Computed values

| Compound | Symmetry | System | Theory | Remark | Result | experiment |
|---|---|---|---|---|---|---|
| YNi3AuB | P-31m | Se_{B}, 1 in 6 | GGA-PBEsol | - | substitution energy E_sub 1.66 eV | - |
| TlInSe | C2/m | (100)-oriented surface, 16.2 Å film | r²SCAN | - | mean nearest-neighbour (NN) spacing 2.949 angstrom; film thickness (nucleus to nucleus) 14.35 angstrom; shortest interatomic distance 2.836 angstrom | - |
| Ca2Ag | I4/mcm | - | r²SCAN | - | calculated E_gap 0.00 eV | - |
| Hf2Zn2Ga | Cmmm | (110)-oriented surface, 8.0 Å film | SCAN+rVV10 | doubtful: it includes the strain energy of another functional's geometry | surface energy σ 2.38 J/m^2 | - |
| ordered Mg0.2Cd0.4Zn0.4S | Cm | (010)-oriented surface, 5.9 Å film | HSE | - | mean nearest-neighbour (NN) spacing 2.348 angstrom; film thickness (nucleus to nucleus) 4.343 angstrom; shortest interatomic distance 2.252 angstrom | - |
| PH4Br | P4/nmm | neutral H vacancy, 48-atom cell, from the pure elements | rVV10 | - | formation energy E_f 1.44 eV | - |
| Pd3Cd | P6_3/mmc | - | r2SCAN-L | - | mean atomic volume 16.3 A^3/atom | - |
| CoTeBr | C2/m | - | HSE | - | calculated E_gap 1.21 eV | - |
| Ti4Cu9Ag3 | Pm-3m | - | EAM (force field) | - | B_0 107 GPa | - |
| FrPbBi | Imm2 | (010) surface, 10.8 Å film | HSE | - | VBM depth below vacuum 3.53 eV | - |
| Y3NiGa3Si2 | P31m | Si_{Ga}^{0}, 27-atom cell, from the pure elements | HSE | doubtful: it includes the strain energy of another functional's geometry | formation energy E_f 0.44 eV | - |
| In4Al2P5Sb | P1 | Sn_{P} (site 4 of 5), 1 in 10 | r²SCAN | doubtful: the moment doesn't fit the electron count, so bands are partly filled on this k-mesh | total spin magnetic moment of the cell 0.556 Bohr magnetons; maximum site-projected spin moment 0.104 Bohr magnetons | - |
| FeO | Fm-3m | - | r²SCAN | - | mean atomic volume 9.7 A^3/atom | volume 10.12 Å³/atom (298 K, diffraction) |
| In5AlP4As2 | Pm | Al_{P}^{0} (site 4 of 4), 24-atom cell | vdW-DF-cx | - | calculated electronic gap between occupied and empty levels 0.000 eV | - |
| SnTiO3 | P-1 | Ga_{Sn}, 1 in 6 | GGA-PBEsol | doubtful: it relaxed to a cell whose proportions differ from the given one's by over 8% | substitution energy E_sub 0.81 eV | - |
| cubic V4GaSe8 | - | (001)-oriented surface, 15.1 Å film | HSE | doubtful | calculated E_gap 0.67 eV | bulk V4GaSe8 (cubic lacunar spinel, F-43m): band gap 0.17 eV (single crystal, 300 K, infrared reflectivity) |
| CdZn5S3Se3 | R3 | V_{Se}^{0}, 24-atom cell, from the pure elements | PET-OMAD-S (machine-learned potential) | - | formation energy E_f 2.73 eV | - |
| HfCrFeAl | F-43m | - | MACE-MPA-0 (machine-learned potential) | - | mean atomic volume 14.4 A^3/atom | - |
| WPt2Ge3 | Pmc2_1 | (110)-oriented surface, 10.1 Å film | GGA-PBEsol | - | surface energy σ 1.69 J/m^2 | - |
| Sc2N | R-3m | V_{N}^{0} (site 1 of 2), 24-atom cell, N-rich | GGA-PBEsol | - | formation energy E_f 4.77 eV | - |
| Ba4PdAu | C2/c | (001)-oriented surface, 12.7 Å film | GGA-PBEsol | - | D(E) averaged from about 0.2 eV below to about 0.2 eV above E_F 0.865 states/eV per atom | - |
| TiAuZn2 | F-43m | - | PET-OMat-S (machine-learned potential) | - | heat of formation -0.27 eV per atom | - |
| AuSnBi | F-43m | (110)-oriented surface, 12.1 Å film | vdW-DF3-opt2 | - | work function φ 4.40 eV | - |
| ordered Rh7Si0.5Ge0.5 | Fmm2 | - | r²SCAN | - | mean atomic volume 13.7 A^3/atom | - |